First-principles data

Task: estimate the BLYP result for NiCu2 [P-3m1, trigonal].
Answer: formation energy per atom 0.01 eV per atom

Task: estimate the PET-MAD-S 1.6 (machine-learned potential) result for chalcopyrite copper indium telluride.
Answer: bulk elastic modulus 47 GPa
In the lab, it shows a bulk modulus of 45.4 GPa.

Q: What does GFN1-xTB (tight binding) give for InGaP2 [P3m1, trigonal] (+1.5% (0001) biaxial strain)?
A: The ΔE vs. the undeformed cell is 4.483 meV per atom and the average in-plane stress (tensile positive) is 1.953 GPa.

Q: What does LDA give for NbRhCo4 [F-43m, cubic] (spin-parallel state)?
A: The magnetic moment per atom is 0.94 Bohr magnetons per atom.

Q: What does r2SCAN+rVV10 give for Sc3Ga2N5 [I-4m2, tetragonal]?
A: The electron effective mass is 0.83 m_e.

Q: What does PBEsol give for MgCu2SiSSe3 [Cm, monoclinic] (-1.6% (001) biaxial strain)?
A: The harmonic average of the effective mass of holes over crystal directions is 0.383 m_e, the ΔE vs. the undeformed cell is 2.700 meV per atom and the average in-plane stress (tensile positive) is -1.312 GPa.

Q: What does MACE-MPA-0 (machine-learned potential) give for ScTaN2O [P4mm, tetragonal] (at 10 gigapascals)?
A: The elastic tensor component C44 is 8.14 GPa and the Poisson's ratio νH in the Hill approximation is 0.356.

Q: What does PBEsol give for RbKS5 [Cm, monoclinic]?
A: The formation energy per atom is -0.61 eV per atom.